DFT results

Ga$_2$Al$_2$PN$_3$ [Pmm2, orthorhombic] / r²SCAN+D3(BJ)-ATM (remark: doubtful: the gap is so narrow that the bands may be crossed or inverted) / theoretical energy band gap 0.08 eV
Cu$_2$PtIn intermetallic [I4/mmm, tetragonal], same cell size and shape as Rh$_2$PtIn / SCAN / theoretical energy band gap 0.00 eV
ordered AlAs$_{0.25}$Sb$_{0.75}$ [P$\bar{4}$m2, tetragonal], +1% [100] uniaxial strain / HSE06 / theoretical energy band gap 1.51 eV
2H-silver aluminate, (11$\bar{2}$0)-plane biaxial strain: +0.75% / r²SCAN+D3(BJ) / theoretical energy band gap 1.85 eV [expt.: unstrained AgAlO2 (Pna21): band gap 2.95 eV (powder)]
ordered Cd$_{0.25}$Hg$_{0.75}$Se$_{0.5}$Te$_{0.5}$ [Cmm2, orthorhombic] / PBEsol / theoretical energy band gap 0.00 eV
MgSc$_2$GeO$_6$ [R$\bar{3}$, rhombohedral], same cell size and shape as MgY$_2$GeO$_6$ / ωB97X / theoretical energy band gap 11.38 eV
ordered SnS$_{0.5}$Se$_{0.5}$ [I4$_1$/amd, tetragonal] / r²SCAN / theoretical energy band gap 0.00 eV
Mg$_3$AgCu$_2$ intermetallic [P$\bar{3}$m1, trigonal] / LDA / theoretical energy band gap 0.00 eV
RbAlGeBr$_6$ [P312, trigonal] / HSE06 / theoretical energy band gap 4.03 eV
strontium tin sulfide (SrSn$_4$S$_5$) [Immm, orthorhombic] / HSE06 / theoretical energy band gap 0.52 eV
ordered MgSnSe$_{1.5}$Te$_{0.5}$ [Cm, monoclinic], (100)-plane biaxial strain: -1% / PBEsol / theoretical energy band gap 0.26 eV
yttrium molybdenum oxide (YMoO$_3$) [Pnma, orthorhombic], uniaxially strained by +2.4% along [001], zero transverse strain / HSE06 (remark: not the ground state) / theoretical energy band gap 1.76 eV
ordered In$_{0.8}$Al$_{0.2}$P$_{0.8}$Sb$_{0.2}$ [Imm2, orthorhombic], +0.75% [010] uniaxial strain / HSE06 / theoretical energy band gap 1.02 eV
Ti$_4$C$_3$N [P4/mmm, tetragonal] / MS0 / theoretical energy band gap 0.00 eV
gold gallium selenide (AuGaSe$_2$) [I$\bar{4}$2m, tetragonal] / HSE06 / theoretical energy band gap 2.11 eV
PbSnSrTe₃ [Imm2], in the unit cell of CaSnPbTe₃ / HSE06 / theoretical energy band gap 1.25 eV
hafnium palladium nickel germanide (HfPdNi$_2$Ge$_2$) [P4mm, tetragonal], (001)-plane biaxial strain: +2% / HSE06 / theoretical energy band gap 0.00 eV
Fe$_3$Pb intermetallic [P6$_3$/mmc, hexagonal] / MS-B86bl / theoretical energy band gap 0.00 eV
bulk Janus 3R-MoSSe, (0001)-plane biaxial strain: +0.75% / r²SCAN+rVV10 / theoretical energy band gap 0.85 eV [expt.: MoSSe (P3m1): band gap 1.96 eV (film, 1 layer, 13 K, scanning tunnelling spectroscopy)]
Mg$_6$NiPtPd$_4$ intermetallic [I4/mmm, tetragonal], +1.6% [001] uniaxial strain / HSE06 / theoretical energy band gap 0.00 eV
Rh$_2$ZnIn intermetallic [P4/mmm, tetragonal], +2% biaxial strain in (110), no Poisson relaxation / HISS / theoretical energy band gap 0.00 eV
B$_4$PAsSb$_2$ [R3m, rhombohedral], +0.5% [11$\bar{2}$0] uniaxial strain / optB88-vdW / theoretical energy band gap 0.64 eV
Ti3S2Te4 [P3m1] / rVV10 / theoretical energy band gap 0.00 eV
yttrium lutetium tantalum oxide (YLuTa$_2$O$_8$) [C2, monoclinic] / HSEsol / theoretical energy band gap 5.61 eV
lanthanum oxide [R$\bar{3}$c, rhombohedral] / AM05 / theoretical energy band gap 3.82 eV [expt.: La2O3 (P-3m1): band gap 5.5 eV (optical edge)]
B33 NiTi [Cmcm] / HSE06 / theoretical energy band gap 0.00 eV [expt.: NiTi (phase not stated): band gap 0 eV (metallic, no gap)]
lanthanum iron germanide (LaFe$_2$Ge$_2$) [I4/mmm, tetragonal] / GAM / theoretical energy band gap 0.00 eV [expt.: band gap 0 eV (a metal, no gap)]
LiH$_3$SO [C2/m, monoclinic] / DD-PBE0 / theoretical energy band gap 7.32 eV
Se$_2$Te [C2, monoclinic] / HSE06+D3 / theoretical energy band gap 1.61 eV
lithium nickel antimonide (LiNi$_2$Sb) [Fm$\bar{3}$m, cubic] / PBEsol+DMFT / theoretical energy band gap 0.00 eV
ordered Cd$_{0.25}$Hg$_{0.75}$Te [P$\bar{4}$3m, cubic] / HSE06 / theoretical energy band gap 0.30 eV
ScNbO4 [C2/m] / HSE06 / theoretical energy band gap 4.90 eV [expt.: ScNbO4 (monoclinic wolframite-type, P2/c): band gap 4.8 eV (powder, UV-vis diffuse reflectance)]